HSE06 run on Cs1 S2 Tb1 (No. 194) (remark: 4f levels left out) finished: computed lowest direct bandgap = 3.70 eV
HSE06 run on Rb2 Te2 (No. 55) finished: computed lowest direct bandgap = 1.74 eV, computed E_gap with SO coupling = 1.59 eV
HSEsol run on Mg1 O3 Sn2 (No. 62) finished: computed lowest direct bandgap = 1.88 eV, crystal density = 5.66 g/cm3, E_compound − E_competing phases = 116 meV atom⁻¹
HSE06 run on La1 Mg1 Na1 O6 W1 (No. 12) finished: computed lowest direct bandgap = 4.70 eV
HSE06 run on Co1 Sb3 (No. 204) finished: computed lowest direct bandgap = 0.79 eV, computed E_gap with SO coupling = 0.62 eV [experiment: band gap = 0.03 eV (skutterudite, ultraviolet photoemission spectroscopy), band gap = 0.04 eV (skutterudite, p-type, low-temperature quantum oscillations, Shubnikov-de Haas)]
HSE06 run on Mo2 O9 Te1 Tl2 (No. 14) finished: computed lowest direct bandgap = 3.24 eV
HSE06 run on Ba2 N2 Zn1 (No. 139) finished: computed lowest direct bandgap = 1.39 eV, computed E_gap with SO coupling = 1.27 eV, crystal density = 5.43 g/cm3, E_compound − E_competing phases = -14 meV atom⁻¹
HSE06 run on Bi1 Cu3 S3 (No. 19) finished: computed lowest direct bandgap = 1.86 eV, computed E_gap with SO coupling = 1.29 eV [experiment: optical gap = 1.45 eV (approximate value); Bi1 Cu3 S3 (P212121): smallest direct gap = 1.18 eV (film, 80 K, optical absorption onset)]
HSE06+D3 run on I7 Se1 Ta3 (No. 186) finished: computed lowest direct bandgap = 1.25 eV, computed E_gap with SO coupling = 1.18 eV, crystal density = 7.89 g/cm3, E_compound − E_competing phases = -43 meV atom⁻¹
HSE06 run on ordered Ge0.5Si0.5S2 (No. 14) finished: computed lowest direct bandgap = 3.69 eV, computed E_gap with SO coupling = 3.69 eV
HSE06 run on ordered Sr1.25Ca0.75Si (No. 6) finished: computed lowest direct bandgap = 0.84 eV, computed E_gap with SO coupling = 0.83 eV
HSE06 run on Li3AlGeO5 (Pna21) finished: computed lowest direct bandgap = 6.11 eV
HSE06 run on A-type Gd2O3 finished: computed lowest direct bandgap = 5.85 eV, computed E_gap with SO coupling = 5.56 eV [experiment: Gd2O3 (C2/m): optical gap = 5.1 eV (roughly, at an unstated temperature, by electron energy-loss spectroscopy, on a thinned polycrystal); Gd2O3 (Ia-3): band gap = 5.5 eV]
r2SCAN+U run on K2NiF4-type Ca2SiO4 (I4/mmm) finished: computed lowest direct bandgap = 5.72 eV
HSE06 run on Al2 Br8 Ca1 (No. 12) finished: computed lowest direct bandgap = 5.25 eV
HSE06 run on O3 Y2 (No. 148) finished: computed lowest direct bandgap = 5.74 eV, crystal density = 5.03 g/cm3 [experiment: O3 Y2 (Ia-3): band gap = 5.6 eV (approximate value); O3 Y2 (bcc, Ia-3): density = 5.03 g/cm³]